r2SCAN+rVV10 run on rhombohedral ordered Ga0.375Al0.625P0.125As0.875 [R3m, rhombohedral], on the lattice of In3Al5PAs7 finished: calculated band gap = 1.05 eV
MACE-MPA-0 (machine-learned potential) run on cubic Ti [Fm-3m, cubic] finished: volume = 17.4 Å³/atom; vs experiment: Ti (P63/mmc): volume 17.66 Å³/atom (diffraction)
r²SCAN run on CoAgRu6 [P2/m] finished: net moment = 0.26 μB/atom
DFT-LDA run on trigonal Cd2HgS2Se [P3m1, trigonal] finished: elastic constant C44 = 14.55 GPa, Poisson's ratio (Hill average) = 0.376, longitudinal speed of sound in a polycrystal = 3.690 km/s, transverse speed of sound in a polycrystal = 1.643 km/s, elastic Debye temperature = 187.3 K